Simulation summary

1. tetragonal BaO2 in I4/mmm, at 10 GPa: HSE06@PBE calculated smallest direct gap 3.849 eV
2. rock-salt LiCl in Fm-3m, +3.6% biaxial strain in the (001) plane, other dimensions held: HSE06@PBE calculated smallest direct gap 7.409 eV [experimental value: unstrained LiCl (Fm-3m): optical gap = 8.6 eV (lowest absorption peak)]
3. cubic antiperovskite Ca3NSb, -0.8% uniaxial deformation along [001]: DFT-HSE06 calculated smallest direct gap 1.058 eV
4. lithium niobite (NbLiO2): DFT (LDA) calculated smallest direct gap 1.695 eV
5. AlInN2 in P3m1, No. 156, (0001) in-plane biaxial strain of -0.8%: HSE06@PBE calculated smallest direct gap 2.012 eV [experimental value: Al0.5In0.5N (alloy, wurtzite, P63mc): optical gap = 2.56 eV (film, sputtered on sapphire, degenerate n-type 10^20-10^21 cm-3, Burstein-Moss shifted)]
6. GaN, pressurized to 12 GPa: GW (G0W0 from PBE) calculated smallest direct gap 3.565 eV [experimental value: GaN (wurtzite, P63mc) at ambient pressure: band gap = 3.39 eV (298 K)]
7. Ga2PAs in P-4m2, No. 115: HSE06@PBE calculated smallest direct gap 1.963 eV [experimental value: GaP0.5As0.5 (alloy, F-43m): smallest direct gap = 2.04 eV (polycrystal, 1e+17 carriers per cm³, 300 K, electroreflectance)]
8. rutile SnO2, pressurized to 4 GPa: LAK calculated smallest direct gap 2.151 eV [experimental value: SnO2 (rutile, P42/mnm) at ambient pressure: band gap = 3.7 eV]
9. BN in F-43m, -4.5% biaxial strain in the (001) plane: GW (G0W0 from PBE) calculated smallest direct gap 11.07 eV [experimental value: BN (hexagonal (layered), P63/mmc): smallest direct gap = 6.42 eV (film, 300 K, photocurrent excitation spectroscopy)]
10. LiH in Fm-3m, No. 225, pressurized to 20 GPa: r2SCAN+D3(BJ) calculated smallest direct gap 3.257 eV
11. AlGa2N3 in P3m1, No. 156, (0001) in-plane biaxial strain of +3%: PBE0@PBE calculated smallest direct gap 3.811 eV [experimental value: AlGa2N3 (alloy, P63mc): band gap = 4.09 eV (film, photoluminescence peak)]
12. zircon-type YAsO4: DFT-PBE calculated smallest direct gap 3.708 eV
13. CdTe, +0.8% uniaxial deformation along [110]: DFT-HSE06 calculated smallest direct gap 1.539 eV [experimental value: unstrained CdTe (sphalerite, F-43m): band gap = 1.5 eV (at Γ)]
14. ZnTe, +3% uniaxial deformation along [111]: GW (G0W0 from PBE) calculated smallest direct gap 2.060 eV [experimental value: unstrained ZnTe (F-43m): band gap = 2.26 eV]
15. rocksalt CaSe in Fm-3m, No. 225, pressurized to 4 GPa: DFT-HSE06 calculated smallest direct gap 3.872 eV [experimental value: CaSe (NaCl type, Fm-3m) at ambient pressure: smallest direct gap = 4.9 eV (single crystal, 2 K, direct gap at X point)]
16. PtZrGe in F-43m, No. 216, pressurized to 3 GPa: GW (G0W0 from PBEsol) calculated smallest direct gap 2.435 eV
17. hexagonal H2CdO2, (0001) in-plane biaxial strain of -2.4%: r2SCAN0 calculated smallest direct gap 4.849 eV
18. B3N2As in I-4m2: GLLB-SC calculated smallest direct gap 1.617 eV
19. zincblende CdS: r2SCANh calculated smallest direct gap 2.187 eV [experimental value: band gap = 2.42 eV (sphalerite, 298 K)]
20. B3 BeS: DFT-HSE06 calculated smallest direct gap 6.832 eV
21. ZrLi2N2 in P-3m1, No. 164, (0001) in-plane biaxial strain of -0.8%: DFT-PBE calculated smallest direct gap 2.338 eV
22. stishovite (SiO2) in P4_2/mnm, No. 136, pressurized to 4 GPa: GW (G0W0 from PBE) calculated smallest direct gap 8.185 eV [experimental value: SiO2 (P42/mnm) at ambient pressure: optical gap = 8.75 eV (single crystal, 290 K, optical absorption threshold)]
23. vacancy-ordered double perovskite PtCs2I6: HSE06@PBE calculated smallest direct gap 1.303 eV [experimental value: optical gap = 1.3 eV (powder, UV-vis-NIR with integrating sphere)]
24. InP, (111) in-plane biaxial strain of -1.5%: DFT-PBEsol calculated smallest direct gap 0.593 eV [experimental value: unstrained InP (zinc blende, F-43m): band gap = 1.34 eV (300 K)]
25. InAl2P2As in I-4m2: HSE06@PBE calculated smallest direct gap 2.494 eV
26. NbAlO4 in C2/c, No. 15: DFT (LDA) calculated smallest direct gap 2.801 eV
27. CdCl2-type CdBr2, +4.5% uniaxial deformation along [11-20]: r2SCAN+D3(BJ) calculated smallest direct gap 3.367 eV [experimental value: unstrained CdBr2 (R-3m): band gap = 4.5 eV]
28. NiScSb in F-43m, No. 216, at the lattice parameters of LuNiSb: DFT-HSE06 calculated smallest direct gap 1.476 eV, largest spin moment on one atom 0.000 μB
29. HfPtSi in F-43m, +1.5% biaxial strain in the (111) plane, other dimensions held: GW (G0W0 from PBE) calculated smallest direct gap 2.324 eV
30. rhombohedral GeTe, pressurized to 1.5 GPa: DFT-PBEsol calculated smallest direct gap 0.374 eV
31. Al3PSb2 in I-4m2, No. 119: GW (G0W0 from PBEsol) calculated smallest direct gap 1.450 eV
32. ZnMgO2 in P3m1, No. 156, (0001) in-plane biaxial strain of -0.75%: HSE06@PBE calculated smallest direct gap 3.600 eV [experimental value: ZnMgO2 (alloy, P63mc): band gap = 4.5 eV (film)]